Calculated properties

PET-OMat-S (machine-learned potential) gives Fe4O3S3 in R32 (external pressure of 5 GPa) (remark: not the ground state) a cell volume per atom of 14 Å3/atom.
PBE predicts that AgAuHgSe4Si in I-4 (remark: doubtful: it includes the strain energy of another functional's geometry) has a ΔEf of -0.2 eV/atom.
PBE predicts that a sheet of TiVTe4 has an electronic DOS in a window of about ±0.2 eV centered on the Fermi energy of 0.564 states/eV per atom, a near-EF spin polarization of 30.70 % and a largest local spin magnetic moment μ_spin of 1.206 μB.
PBE gives Ba4Nb2O9 in P-3m1 a cell volume per atom of 17 Å3/atom.
LDA predicts that Al2GaInSb4 in P-4m2 (remark: without LO-TO splitting) has a highest optical phonon frequency at Γ of 332 cm-1.
rVV10 predicts that HfO6Sr2Zr in Amm2 has a cell volume per atom of 15 Å3/atom.
PBE predicts that KLuSTe in R3m (remark: without LO-TO splitting) has a highest optical phonon frequency at Γ of 221 cm-1.
PBEsol gives C2WZr in R-3m an electronic DOS in a window of about ±0.2 eV centered on the Fermi energy of 0.293 states/eV per atom and a mean Fermi velocity ⟨vF⟩ of 5.847 10⁵ m/s.
PBEsol predicts that a nanosheet of LaTe3 (in the ThTe3 lattice) has a work function of 5.5 eV.
PW91 gives rock-salt INa a conduction-band effective mass of 0.29 mₑ.
PBEsol gives CoCr4FeS8 in F-43m (remark: not the ground state; doubtful) a crystallographic density Dx of 4.319 g/cc, a nearest-neighbor distance averaged over all atoms of 2.218 Å, a cell parameter a of 9.622 Å and an average distance from the Co site to its 4 nearest neighbors of 2.134 Å.
When Ag2KS4Sb (I-42m) is measured, a = 6.886, c = 8.438 Å (diffraction). PBE gives Ag2KS4Sb in I-42m a cell parameter a of 6.788 Å, a lattice constant c of 9.234 Å, a crystallographic density Dx of 3.941 g/cc and a nearest-neighbor distance averaged over all atoms of 2.541 Å.
r²SCAN+D3(BJ) gives AgCu3O2 in R-3m (remark: doubtful: it includes the strain energy of another functional's geometry) a ΔEf of -0.4 eV/atom.
Experiment gives O2Si (P3221) at ambient pressure a volume of 12.55 Å³/atom (diffraction). SevenNet-0 (machine-learned potential) predicts that O2Si in I4/mmm (external pressure of 6 GPa) has a cell volume per atom of 17 Å3/atom.
r2SCAN predicts that YSc4InN6 in Amm2 has a cell volume per atom of 14 Å3/atom.
PBEsol predicts that Al3As2Sb in P3m1 (-1% (0001) biaxial strain) has a conduction-band effective mass of 0.20 mₑ.
When unstrained FeNi3 (Pm-3m) is measured, the volume is 11.14 Å³/atom (diffraction). MACE-MPA-0 (machine-learned potential) predicts that L12 FeNi3 (+0.5% uniaxial deformation along [001]) has a cell volume per atom of 11 Å3/atom.
PBE gives Na6S7Sn2 in C2/c (-2.25% (100) biaxial strain) a strain energy Es of 2.493 meV/atom and a mean in-plane normal stress in the tension-positive convention of -0.701 GPa.
PBE predicts that HfO8TiZr2 in Amm2 has a cell volume per atom of 11 Å3/atom.
PBEsol predicts that CoScTaV in P4mm (in the ScTaMnCo lattice) has a magnetic moment per atom of 0.2 μ_B/atom.
rSCAN gives Pt3ZnO6 in Cmmm (remark: doubtful) a direction-averaged hole mass mh (harmonic mean) of 0.831 mₑ.
In experiments on CTa (Fm-3m) at ambient pressure, the volume is 11.04 Å³/atom (diffraction). CHGNet 0.3.0 (machine-learned potential) predicts that CTa in P63/mmc (external pressure of 10 GPa) has a cell volume per atom of 11 Å3/atom.
SevenNet-0 (machine-learned potential) predicts that Ag2InSn in P3m1 has a lowest optical phonon frequency at Γ (imaginary shown as negative) of 17.72 cm-1.
r²SCAN+rVV10 predicts that Nb3HfO8 in Imm2 has an electronic DOS in a window of about ±0.4 eV centered on the Fermi energy of 0.255 states/eV per atom and a ΔE relative to the Cmmm configuration of -49.35 meV/atom.
PBEsol gives Ba3FeN3 in P63/m (-4.5% (0001) biaxial strain) a magnetic moment per atom of 0.0 μ_B/atom.
GW (G0W0 from LDA) gives InAl2P3 in P3m1 (+2.4% shear strain between [0001] and [1-100]) a computed band-gap energy of 1.8 eV.
In experiments on unstrained CSi (phase not stated), the hole mass is 1 m_e (mean value). PBEsol predicts that 21R-CSi (+1.5% uniaxial deformation along [0001]) has a direction-averaged hole mass mh (harmonic mean) of 0.700 mₑ, a strain energy Es of 3.777 meV/atom and a σ (uniaxial, tension positive) of 7.809 GPa.
PBE gives SnMoO4F2 in Pmmm (at 2 GPa) a cell parameter a of 3.829 Å, a lattice constant b of 4.114 Å, a lattice constant c of 7.807 Å, a crystallographic density Dx of 4.275 g/cc, a nearest-neighbor distance averaged over all atoms of 1.911 Å and a shortest bond length from F to its first coordination sphere of 2.057 Å.
In the lab, MoSSe (P3m1) shows a = 3.25 Å (film, 1 layer, 13 K, STM height profile). PBE+D3(BJ) gives MoSSe in P3m1 (-0.75% (0001) biaxial strain) a cell parameter a of 3.187 Å, a lattice constant c of 24.87 Å, a crystallographic density Dx of 6.285 g/cc, a nearest-neighbor distance averaged over all atoms of 2.449 Å, a shortest bond length from S to its first coordination sphere of 2.398 Å and a d_max from S to its first coordination shell of 2.408 Å.
r2SCAN gives InAl5As2Sb4 in P3m1 a crystallographic density Dx of 4.351 g/cc, a nearest-neighbor distance averaged over all atoms of 2.581 Å, a cell parameter a of 4.306 Å, a lattice constant c of 21.07 Å and an average distance from the Al site to its 4 nearest neighbors of 2.626 Å.
PET-MAD-S 1.6 (machine-learned potential) predicts that AgH3Li in R3c has a cell volume per atom of 9 Å3/atom.
PBEsol gives AlBP2 in P-4m2 a ΔEf of -0.3 eV/atom.